Simulation summary

The (1 1 0) face of B2 CuBe (3.8 Å thin film) was studied in PET-OMAD-S (machine-learned potential), where its specific surface energy equals 1.87 J m-2. A neutral niobium monovacancy (V_Nb) in PdNb3 [Pm-3n] (32-atom host supercell) was studied in HISS, where its density of electronic states g(E) within roughly 0.4 eV on either side of the Fermi level equals 0.659 states/eV per atom. Within r2SCAN meta-GGA, a neutral nitrogen monovacancy (V_N) (site 2 of 6) in Ti2HfCr3N6 [P3m1] (48-atom host supercell) is found to have a density of electronic states g(E) within roughly 0.4 eV on either side of the Fermi level of 0.309 states/eV per atom, a spin polarization ratio near the Fermi energy of 1.84 %, a total spin magnetic moment of the cell of 31.01 μ_B and a highest spin moment of any atom of 2.559 μ_B. ZrPtGa [P-62m] was studied in r2SCAN meta-GGA, where its density of electronic states g(E) within roughly 0.4 eV on either side of the Fermi level equals 0.331 states/eV per atom. FeCa4O5 [I4/m] was studied in r²SCAN+rVV10, where its net spin moment equals 0.40 Bohr magnetons per atom. Within DFT (PBEsol), Fe8Ni [I4/mmm] is found to have a net spin moment of 2.17 Bohr magnetons per atom. Within r²SCAN+D3(BJ)-ATM, Al5Zn [P2/m] is found to have a density of electronic states g(E) within roughly 0.4 eV on either side of the Fermi level of 0.330 states/eV per atom. Within r2SCAN meta-GGA, triclinic CaGe2O5 is found to have a ΔE_f of -2.32 eV atom⁻¹. When Ta (P-421m) is measured, the volume is 18.41 Å³/atom (diffraction). Within SG4, A15 tantalum is found to have a volume of 18.2 Å^3/atom. Within HSE06 hybrid DFT, Hg2MgSe2S [P1] is found to have a ΔE_f of -0.66 eV atom⁻¹. Within HSE06 hybrid DFT, ordered Cs0.5K0.5Te0.5Se0.5 [P3m1] is found to have a computed energy band gap of 1.55 eV. CuFe2Hf2 [C2/c] was studied in DFT-LDA, where its density of electronic states g(E) within roughly 0.4 eV on either side of the Fermi level equals 1.069 states/eV per atom. Substitutional indium on the platinum site (In_Pt) (site 2 of 2) in Pt2TiS5Se [P3m1] (doped with 7.14% indium) was studied in r²SCAN+D3(BJ), where its computed E_gap (HOMO-LUMO) equals 0.000 eV and its computed largest gap near E_F equals 0.216 eV. Ta substituting for Ti (next to 1 Ti, 12 V and 3 Zr) in ZrTi3V8 [P3m1] (1 in 9) was studied in DFT (PBEsol), where its density of electronic states g(E) within roughly 0.4 eV on either side of the Fermi level equals 1.631 states/eV per atom. The (1 0 0) face of AgFeKF6 [C2] (11.8 Å thin film) was studied in r2SCAN meta-GGA, where its ionization potential (IP) equals 7.70 eV. Within WC, substitutional tin on the phosphorus site (Sn_P) in Al3In3PAs5 [P1] (site fraction 1/4) (remark: doubtful: it includes the strain energy of another functional's geometry) is found to have a substitutional energy of 1.83 eV. Substitutional magnesium on the lithium site (Mg_Li) in LiInP2O7 (lithium indium diphosphate) [P21] (site fraction 1/6) was studied in CAM-B3LYP (remark: doubtful: a hybrid seldom loses a moment, so this one has probably kept a false state from its start), where its computed largest gap near E_F equals 6.236 eV, its computed E_gap (HOMO-LUMO) equals 0.000 eV, its total spin magnetic moment of the cell equals 0.000 μ_B and its highest spin moment of any atom equals 0.000 μ_B. Within r²SCAN+D3(BJ), a neutral copper interstitial (Cu_i) in HfSTe [P21/m] (supercell size: 24 atoms, reference: pure elements) is found to have a defect formation energy of 0.92 eV. In experiments on undoped Al2SiO5 (Pnma), the band gap is 9.1 eV (single crystal, XPS valence edge plus core-level electron energy loss onset). Within TPSSh, substitutional gallium on the aluminum site (Ga_Al) (6-fold site) in sillimanite (Al2SiO5) (site fraction 1/8) is found to have a computed largest gap near E_F of 6.096 eV and a computed E_gap (HOMO-LUMO) of 6.096 eV. Ni2Cu [I41/amd] was studied in r²SCAN+rVV10 (remark: doubtful: it includes the strain energy of another functional's geometry), where its ΔE_f equals 0.06 eV atom⁻¹. Within r²SCAN+SOC, RhYMg [Pnma] is found to have a density of electronic states g(E) within roughly 0.4 eV on either side of the Fermi level of 0.502 states/eV per atom. Within HSE06 hybrid DFT, the (1 0 1) face of CoFe4Si [P4/mmm] (10.6 Å thin film) is found to have a net spin moment of 2.14 Bohr magnetons per atom. The (10-10) face of ThSrCl6 [R-3] (7.8 Å thin film) was studied in DFT (PBEsol), where its CBM depth below vacuum equals 3.71 eV. Within HSE06 hybrid DFT, the (11-20) face of ordered Cd0.6Zn0.4Se0.4Te0.6 [R3m] (6.5 Å thin film) is found to have a computed energy band gap of 2.32 eV.